{"compound": "Cu2MgTiO4", "space_group": "P2/m", "method": "HSE06, on the structure from r2SCAN+U", "electronic permittivity in HSE06": 5.40}
{"compound": "SrZn(CN2)2", "space_group": "Pnma", "method": "HSE06, on the structure from r2SCAN+rVV10", "electronic permittivity in HSE06": 3.24}
{"compound": "SrGe5P6Se18", "space_group": "Pc, no. 7", "method": "HSE06, on the structure from r2SCAN+rVV10", "electronic permittivity in HSE06": 7.53}
{"compound": "ZnRaCl2F2", "space_group": "Cmc21, no. 36", "method": "HSE06, on the structure from r2SCAN", "electronic permittivity in HSE06": 2.83}
{"compound": "VTiO3", "space_group": "R3c, no. 161", "method": "HSE06, on the structure from r2SCAN+U", "electronic permittivity in HSE06": 9.46}
{"compound": "In2BaO4", "space_group": "Pna21, no. 33", "method": "HSE06, on the structure from r2SCANh", "electronic permittivity in HSE06": 3.48}
{"compound": "GdBiFe2O6", "space_group": "Pmn21", "method": "HSE06, on the structure from r2SCAN", "electronic permittivity in HSE06": 6.01}
{"compound": "platinum diselenide", "space_group": "R-3m, no. 166", "method": "HSE06, on the structure from r2SCAN+D4", "electronic permittivity in HSE06": 13.03}
{"compound": "AuIr9Zr8Sc2Sb10", "space_group": "Cm, no. 8", "method": "HSE06, on the structure from r2SCAN+rVV10", "electronic permittivity in HSE06": 13.94}
{"compound": "TaRhSmNaO6", "space_group": "P21/m, no. 11", "method": "HSE06, on the structure from r2SCAN", "electronic permittivity in HSE06": 5.23}
{"compound": "Li2Sr8O(O2)8", "space_group": "I4/mmm", "method": "HSE06, on the structure from r2SCAN", "electronic permittivity in HSE06": 2.99}
{"compound": "tin monosulfide", "space_group": "P213, no. 198", "method": "HSE06, on the structure from r2SCAN+rVV10", "electronic permittivity in HSE06": 9.10, "measured": "SnS (Pnma): electronic permittivity 19 (single crystal, along b, 300 K, oscillator fit to polarised far-infrared reflectivity)"}
{"compound": "Mo3Te2Se4", "space_group": "Cm", "method": "HSE06, on the structure from r2SCAN+rVV10", "electronic permittivity in HSE06": 13.27}
{"compound": "GeSiB2As4O13", "space_group": "P1, no. 1", "method": "HSE06, on the structure from r2SCAN0", "electronic permittivity in HSE06": 2.65}
{"compound": "Cr3O5", "space_group": "P-1, no. 2", "method": "HSE06, on the structure from r2SCAN+U", "electronic permittivity in HSE06": 5.40}
{"compound": "TiSrTl2S4", "space_group": "P21212, no. 18", "method": "HSE06, on the structure from r2SCAN+rVV10", "electronic permittivity in HSE06": 6.20}